DFT results

When rhombohedral Ga2TeSe (space group R3m) (+3% biaxial (0001) strain at constant perpendicular cell length) is calculated with HSE06+D3, the calculated band gap E_g is 0.96 eV. Measurements on GaTe0.5Se0.5 (alloy, monoclinic, C2/m) find a band gap of 1.8 eV (nanostructure, photoluminescence).
When tetragonal CaCu2SiS4 (space group I-42m) is calculated with mTASK, the calculated band gap E_g is 2.96 eV.
We ran DSH on K2Ba2BiSb (space group P-4m2) (-2.25% biaxial strain in the (100) plane, other dimensions held) and found that its calculated band gap E_g is 1.95 eV.
When tetragonal Mg3ZnO4 (space group I4/mmm) is calculated with DD-PBE0, the calculated band gap E_g is 5.58 eV.
We ran GW (G0W0 from HSE06) on orthorhombic H2HgNCl (space group Pmma) (ε_[010] = +1%, uniaxial) and found that its calculated band gap E_g is 5.09 eV.
When tetragonal TaN (space group I41md) (+2.4% biaxial (001) strain at constant perpendicular cell length) is calculated with r²SCAN, the calculated band gap E_g is 0.80 eV. As measured, unstrained TaN (ε, hexagonal, P-62m) has a band gap of 0 eV (a metal, no gap).
We ran r²SCAN on monoclinic Sn5S2Te3 (space group C2/m) (constrained to the Ge5S2Te3 lattice) and found that its calculated band gap E_g is 0.00 eV.
We ran DD-RSH-CAM on rhombohedral Ag3TaSSe3 (space group R3m) (-2.25% biaxial (0001) strain at constant perpendicular cell length) and found that its calculated band gap E_g is 3.15 eV.
We ran DD-r²SCANH on orthorhombic MgCd2S2Se (space group Imm2) and found that its calculated band gap E_g is 3.07 eV.
When tetragonal Cd5OTe4 (space group I-4m2) is calculated with r²SCAN+D3(BJ), the calculated band gap E_g is 0.91 eV.
When orthorhombic Zr3GaN (space group Cmcm) is calculated with LDA, the calculated band gap E_g is 0.00 eV.
We ran rSCAN on tetragonal Ti3InSi2 (space group P4/mmm) (constrained to the Ti3InAl2 lattice) and found that its calculated band gap E_g is 0.00 eV.
We ran r²SCAN+SOC on perovskite LaLuO3 ((001) biaxial strain, ε = +1%) and found that its calculated band gap E_g is 4.49 eV. In experiments on LaLuO3 (Pnma), the optical gap is 5.6 eV (at an unstated temperature, on a single crystal).
When orthorhombic Ca2Pd2Ag (space group Immm) is calculated with HSE06, the calculated band gap E_g is 0.00 eV.
When tetragonal ZnBeSe2 (space group I-42d) is calculated with DD-RSH-CAM, the calculated band gap E_g is 3.99 eV.
We ran PBEsol on cubic Ca3NSb (space group Pm-3m) (under 4.5 GPa pressure) and found that its calculated band gap E_g is 0.20 eV.
We ran PBEsol on rhombohedral GaAl3BAs5 (space group R3m) ((0001) biaxial strain, ε = -0.75%) and found that its calculated band gap E_g is 0.28 eV.
We ran TM on trigonal AlBP2 (space group P3m1) (under 3 GPa pressure) and found that its calculated band gap E_g is 0.30 eV.
We ran DSH on rhombohedral LiIrTe2 (space group R-3m) and found that its calculated band gap E_g is 0.91 eV.
When monoclinic TaAu5 (space group C2/m) is calculated with vdW-DF3-opt1, the calculated band gap E_g is 0.00 eV.
When cubic Ti3Ag (space group Pm-3n) ((001) biaxial strain, ε = -1%) is calculated with LDA, the calculated band gap E_g is 0.00 eV.
When wurtzite MgSe (space group P63mc) ((11-20) biaxial strain, ε = +3.6%) is calculated with HSE06, the calculated band gap E_g is 3.27 eV. As measured, unstrained MgSe (zincblende, F-43m) has a band gap of 4.0 eV.
We ran HSE06 on rhombohedral Ga8PAs6Sb (space group R3m) (constrained to the Al8PAs6Sb lattice) and found that its calculated band gap E_g is 0.46 eV.
When wurtzite AlAs (space group P63mc) is calculated with r²SCAN+rVV10, the calculated band gap E_g is 2.08 eV. Measurements on AlAs (zinc blende, F-43m) find a band gap of 2.2 eV (300 K).
We ran optB88-vdW on Ti4C2PS (space group P-6m2) and found that its calculated band gap E_g is 0.00 eV.
When tetragonal La2Ni (space group I4/mcm) is calculated with HSEsol, the calculated band gap E_g is 0.00 eV.
We ran PBEsol on tetragonal SrRuP (space group P4/nmm) (-2.4% biaxial (001) strain at constant perpendicular cell length) and found that its calculated band gap E_g is 0.00 eV.
When monoclinic Be2ZnSe3 (space group Cc) is calculated with HSE06, the calculated band gap E_g is 3.52 eV.
We ran PBE0 on Cd2OSe (space group I-42d) and found that its calculated band gap E_g is 1.48 eV.
When tetragonal Cu2ZnZrSe4 (space group I-42m) ([001], [100] shear strain component = +4.5%) is calculated with HSE12, the calculated band gap E_g is 2.11 eV.
When TaNb2Au6 (space group R-3m) (at 2 GPa) is calculated with r²SCAN+SOC, the calculated band gap E_g is 0.00 eV.
We ran r²SCAN+rVV10 on rhombohedral CsTlZrBr6 (space group R3) and found that its calculated band gap E_g is 3.01 eV.